DFT results

LDA predicts that iron pyrite (FeS2) has a calculated smallest direct gap of 0.28 eV.
optB86b-vdW gives carlinite (Tl2S) a calculated smallest direct gap of 1.08 eV. In the lab, it shows a band gap of 1.12 eV (anti-CdI2-type superstructure, optical absorption).
HSE gives rock-salt CaTe (Fm-3m) a cell parameter a of 6.378 Å. As measured, it has a = 6.34 Å (rock-salt, 298 K).
SCAN gives rock-salt ZrC (Fm-3m) a compressional wave velocity v_p of 8.36 km/s, a shear wave velocity of 5.11 km/s and a Debye temp. of 713 K. In experiments on ZrC (Fm-3m), the longitudinal speed of sound is 8.24 km/s (298 K) and the Debye temperature is 587 K (diffraction).
HSE06+D3 gives PrRu4P12 (Im-3) a stiffness matrix element C33 of 359 GPa, a stiffness matrix element C44 of 123 GPa and a stiffness matrix element C66 of 123 GPa.
LDA predicts that α-Mn2O3 (Pbca) has a V/N of 10 Å^3/atom. In experiments on it, the volume is 10.44 Å³/atom (diffraction).
BEEF-vdW gives C15 LuRh2 a cell parameter a of 7.513 Å. Experimentally, it has a = 7.412 Å (C15 Cu2Mg type).
rev-vdW-DF2 predicts that CsCu2I3 (Cmcm) has a formation energy per atom of -0.6 eV atom⁻¹.
PBE+D3 predicts that BaGd2ZnO5 (Pnma) (remark: of the electrons alone, at long wavelengths) has an index of refraction of 2.20 and a birefringence of 0.0334.
PET-OMat (a learned potential that was trained on PBE), at its own relaxed structure and not DFT's predicts that C15 HfCo2 (Fd-3m) has a V/N of 13 Å^3/atom. Experiment gives it a volume of 13.68 Å³/atom (diffraction).
rVV10 predicts that LuAu2 (I4/mmm) has a formation energy per atom of -0.9 eV atom⁻¹.
vdW-DF2 gives La3CuGeSe7 (P6_3) a V/N of 28 Å^3/atom. Experiment gives it a volume of 25.46 Å³/atom (diffraction).
rVV10 gives chalcopyrite CdGeAs2 (I-42d) a formation energy per atom of -0.1 eV atom⁻¹. As measured, CdGeAs2 (I-42d) has a formation enthalpy of -64.8 kJ/mol.
GGA-PBEsol predicts that gamma′-Ni3Al (Pm-3m) has a V/N of 11 Å^3/atom.
r²SCAN predicts that rock-salt RbI (at the r2SCAN+rVV10 geometry) (remark: of the electrons alone, at long wavelengths) has an index of refraction of 1.64 and a birefringence of 0.000. Experiment gives it a refractive index of 1.608 (at 10000 nm).
r2SCAN+D3 gives frankdicksonite (BaF2) a stiffness matrix element C33 of 95.5 GPa, a stiffness matrix element C44 of 26.5 GPa and a stiffness matrix element C66 of 26.5 GPa. When it is measured, the C44 is 25 GPa (cubic, single crystal, 298 K, adiabatic).
GGA-PBEsol gives Eu2ZnGe2OS6 (P-421m) a V/N of 22 Å^3/atom.
PBE0 gives trigonal Mg3Bi2 a cell parameter a of 4.666 Å and a unit cell dimension c of 7.369 Å. Experimentally, it has a = 4.64, c = 7.4 Å.
BLYP predicts that alpha-MnMoO4 has a V/N of 15 Å^3/atom. Measurements on it find a volume of 14.23 Å³/atom (diffraction).
r2SCAN+rVV10 predicts that Heusler Rh2MnSn (Fm-3m) has a net magnetization of 1.3 Bohr magnetons per atom. Experimentally, it has a saturation moment per atom of 0.775 μB (L2_1).
HSE06, corrected for spin-orbit coupling gives α-Mg3Sb2 a formation energy per atom of -0.5 eV atom⁻¹. Measurements on it find a formation enthalpy of -68 kcal/mol, or -0.59 eV/atom.
LAK gives FeOCl (Pmmn) (remark: in its own antiferromagnetic order) a net magnetization of 0.0 Bohr magnetons per atom.
PET-OMat, harmonic, on a structure that the potential relaxed and DFT didn't gives Ca12Al14O33 (I-4) (remark: without LO-TO splitting) a highest-frequency Γ mode without LO–TO splitting of 897 cm⁻¹.
B3LYP predicts that rock-salt SrS (Fm-3m) has a calculated smallest direct gap of 4.50 eV. When it is measured, the smallest direct gap is 4.83 eV (NaCl type, single crystal, 2 K, direct gap at X point).